DFT results

When tetragonal InGa4P2Bi3 (I-4m2, No. 119) is calculated with MACE-MPA-0 (machine-learned potential), the lowest zone-centre optic mode frequency (negative when imaginary) is 34.44 cm-1.
When Ca2V2O7 (C2/m) is calculated with r2SCAN, the lowest zone-centre optic mode frequency (negative when imaginary) is 119.4 cm-1, the isotropic average of the lattice thermal conductivity tensor at 300 K is 3.908 W/(m K) and the directionally averaged lattice thermal conductivity at 300 K without isotope scattering is 3.917 W/(m K).
We ran PBEsol on rhombohedral MgCu2Zn2O5 (R3m, No. 160) (on the lattice of MgCd2Zn2O5) and found that its density of states N(E) averaged over approximately EF ± 0.2 eV is 0.723 states/eV per atom.
When monoclinic Sr2AgAuO4 (C2/m, No. 12) (+1% biaxial strain in the (100) plane) is calculated with HSE06, the atomic volume is 15.9 Å³ per atom.
When trigonal MgCd2Zn5S8 (P3m1, No. 156) is calculated with PBEsol, the heat of formation is -0.83 eV atom⁻¹.
We ran r2SCAN+D3(BJ) on monoclinic MgGeP2O8 (C2/m, No. 12) (+2% uniaxial strain along [001]) and found that its atomic volume is 10.5 Å³ per atom.
In experiments on unstrained VPt (P4/mmm), the volume is 14.08 Å³/atom (diffraction). We ran MACE-MPA-0 (machine-learned potential) on B19 VPt (+0.8% uniaxial strain along [010]) and found that its atomic volume is 14.4 Å³ per atom.
When rhombohedral SrSn2Sb2 (R-3m, No. 166) is calculated with PBEsol (remark: without LO-TO splitting), the highest-frequency Γ mode without LO–TO splitting is 159 cm-1.
When YTi3Al8 (R3m) is calculated with PBEsol, the heat of formation is -0.35 eV atom⁻¹.
We ran PET-MAD-S 1.6 (machine-learned potential) on rhombohedral CaCd2Zn2Te5 (R3m, No. 160) (+0.75% uniaxial strain along [0001]) and found that its atomic volume is 34.1 Å³ per atom.
We ran r2SCAN on rhombohedral Ba3Lu4O9 (R3, No. 146) (+0.75% shear strain between [1-100] and [0001]) and found that its lowest zone-centre optic mode frequency (negative when imaginary) is 33.89 cm-1, its mean high-frequency relative permittivity is 4.011 and its directionally averaged long-wavelength refractive index is 2.003.
We ran r2SCAN on tetragonal Cu2ZnPbS4 (I-42m, No. 121) and found that its atomic volume is 20.7 Å³ per atom.
When ZrGeO4 (Cmmm) is calculated with DD-PBE0, the theoretical min. direct gap is 3.559 eV.
When CuC2NH2Br (P-1) (-1.2% biaxial strain in the (010) plane) is calculated with rev-vdW-DF2, the theoretical E_gap is 0.84 eV.
When orthorhombic Y4HfZrP6 (Cmmm, No. 65) is calculated with r2SCAN, the calculated density is 5.328 g/cm^3, the ⟨dNN⟩ is 2.708 Å, the lattice parameter a is 5.531 Å, the cell length b is 16.53 Å, the cell length c is 5.530 Å and the average nearest-neighbor distance around Zr (CN = 6) is 2.736 Å.
When NaICl (P1) is calculated with r2SCAN, the lowest zone-centre optic mode frequency (negative when imaginary) is 21.39 cm-1, the mean high-frequency relative permittivity is 3.341 and the directionally averaged long-wavelength refractive index is 1.828.
We ran r2SCAN on monoclinic Cu2HgIn2Se5 (Cm, No. 8) and found that its atomic volume is 25.5 Å³ per atom.
We ran HSE06+D3(BJ) on monoclinic Hf2SnS4Se2 (Cm, No. 8) and found that its heat of formation is -1.31 eV atom⁻¹.
When monoclinic cesium bisulfide (P21/m, No. 11) (on the lattice of CsHSe) is calculated with r2SCAN+D3(BJ)-ATM (remark: without LO-TO splitting), the highest-frequency Γ mode without LO–TO splitting is 2660 cm-1.
We ran PET-OMat-S (machine-learned potential) on orthorhombic Ba2Co3IrAs4 (C222, No. 21) and found that its B0 is 66 GPa.
We ran PET-OMAD-S (machine-learned potential) on In3AlPAs3 (R3m) and found that its lowest zone-centre optic mode frequency (negative when imaginary) is 35.97 cm-1.
When orthorhombic La2ZnSi (Amm2, No. 38) is calculated with PBEsol, the lowest zone-centre optic mode frequency (negative when imaginary) is 78.73 cm-1.
When trigonal CuLuSe2 (P3m1, No. 156) is calculated with PET-MAD-S 1.6 (machine-learned potential), the atomic volume is 25.9 Å³ per atom.
When RbBaP (F-43m) is calculated with r2SCAN+rVV10 (remark: doubtful: it includes the strain energy of another functional's geometry), the heat of formation is -0.80 eV atom⁻¹.